In4GaAs5 (No. 44), -3% axial strain in the [100] direction / vdW-DF2 / volume: 30.6 Å³/atom
SnSi6C (No. 156) / r2SCAN / volume: 19.2 Å³/atom
CdZnSSe (No. 25), ε_biax = +1.2% in the (001) plane / Stillinger-Weber (force field) / volume: 24.0 Å³/atom
Hg3STe2 (No. 36) / PBEsol / volume: 31.1 Å³/atom
α-VIr (No. 65), -1.5% axial strain in the [100] direction / SevenNet-l3i5 (machine-learned potential) (remark: doubtful: it relaxed to a cell whose proportions differ from the given one's by over 8%) / volume: 13.9 Å³/atom; vs experiment: unstrained VIr (Cmmm): volume 13.67 Å³/atom (diffraction)
TiSi4C5 (No. 82), ε_biax = +1.2% in the (001) plane / PET-MAD-S 1.6 (machine-learned potential) / volume: 11.0 Å³/atom
magnesium oxide (No. 225) / AFQMC / volume: 9.3 Å³/atom; vs experiment: volume 9.31 Å³/atom (296 K, diffraction)
Li2MgZnH6 (No. 146), at 3 GPa / r2SCANh / volume: 8.3 Å³/atom
BaAg2SnS2Te2 (No. 5) / r2SCAN+SOC / volume: 30.1 Å³/atom
potassium hydrosulfide (No. 63) / PET-OMat-S (machine-learned potential) / volume: 23.7 Å³/atom
Mo2CuAl9 (No. 149) / r2SCAN+SOC / volume: 14.9 Å³/atom
Ti2IrAg (No. 123) / r2SCAN+D3(BJ)+SOC / volume: 15.5 Å³/atom
BaPb2MgO (No. 123) / r2SCAN / volume: 27.4 Å³/atom
BeSiB (F-43m) / SevenNet-l3i5 (machine-learned potential) / volume: 9.2 Å³/atom
Cs3O4F (No. 139) / r2SCAN / volume: 24.2 Å³/atom
Cu2SiSe3 (Imm2) / HISS / volume: 20.8 Å³/atom
MnCuSe2 (No. 115) / SCAN+rVV10 / volume: 21.0 Å³/atom
Sn3Si4C3 (No. 160) / LDA / volume: 16.9 Å³/atom
fcc iridium (No. 225), +1.6% axial strain in the [110] direction / PBEsol / volume: 14.2 Å³/atom; vs experiment: unstrained Ir (Fm-3m): volume 14.15 Å³/atom (diffraction)
TaTiHf4Si4 (No. 83) / HSE03 / volume: 17.2 Å³/atom
AgAsSe2 (R3m) / r2SCAN / volume: 21.7 Å³/atom; vs experiment: AgAsSe2 (R-3m): volume 22.54 Å³/atom (diffraction)
AlSc2Hf (P4/mmm) / r2SCAN / volume: 21.4 Å³/atom
Ba3Ti2S7 (No. 139), at 1 GPa / PBEsol / volume: 23.0 Å³/atom
FrYSe2 (R-3m), +0.8% uniaxial strain along [11-20] / r2SCAN+SOC / volume: 33.5 Å³/atom
NbRuGe (No. 187) / SCAN / volume: 15.2 Å³/atom
RbMgBi (No. 129), ε_biax = -1.5% in the (110) plane / PET-OMat-S (machine-learned potential) / volume: 36.4 Å³/atom
Rb3AuC4N4 (No. 161) / HSE06 / volume: 23.5 Å³/atom
Li2HgS2 (No. 139) / PET-OMat-S (machine-learned potential) / volume: 20.8 Å³/atom
BaRa3Pd2O6 (C2) / PBEsol / volume: 18.0 Å³/atom
MgZn4S3Te2 (No. 160) / HSEsol / volume: 23.3 Å³/atom
W3Li2 (No. 139) / MACE-MPA-0 (machine-learned potential) / volume: 16.0 Å³/atom
La3AuGa2 (No. 123) / HSE06 / volume: 27.0 Å³/atom